DFT results

Within r2SCAN+rVV10, orthorhombic As$_3$Ga$_3$HgSe$_2$Zn (space group #31) is found to have a volume of 23.6 Å³/atom.

trigonal CdO$_6$Sb$_2$ (space group #149) was studied in r2SCAN meta-GGA, where its volume equals 12.6 Å³/atom.

SrSnS2 (space group R-3m) was studied in r2SCAN+rVV10, where its volume equals 26.1 Å³/atom.

Within DFT (PBEsol), orthorhombic CeCuNi (space group #62) is found to have a volume of 16.5 Å³/atom.

Mg25Al2O28 (space group R-3m) was studied in r2SCAN meta-GGA, where its volume equals 9.5 Å³/atom.

triclinic As$_5$Lu$_3$O$_{12}$ (space group #1) was studied in HSE06 hybrid DFT, where its volume equals 14.3 Å³/atom.

Experimentally, Cs2Mg2O12W3 (P213) has a volume of 16.94 Å³/atom (296 K, diffraction). Within r2SCAN meta-GGA, cubic Cs$_2$Mg$_2$O$_{12}$W$_3$ (space group #198) is found to have a volume of 17.1 Å³/atom.

Within r2SCAN+rVV10, tetragonal Al$_2$BaS$_{12}$Si$_4$ (space group #124) is found to have a volume of 26.3 Å³/atom.

Within r2SCAN+rVV10, trigonal NiTe$_2$Zr (space group #156) is found to have a volume of 23.4 Å³/atom.

Within r2SCAN meta-GGA, LaSmAl2O6 (space group Pmn21) is found to have a volume of 10.7 Å³/atom.

Within r2SCAN+rVV10, orthorhombic CaCs$_2$O$_2$ (space group #72) is found to have a volume of 24.1 Å³/atom.

Within r2SCAN+rVV10, trigonal ISbSnTe$_2$ (space group #150) is found to have a volume of 36.1 Å³/atom.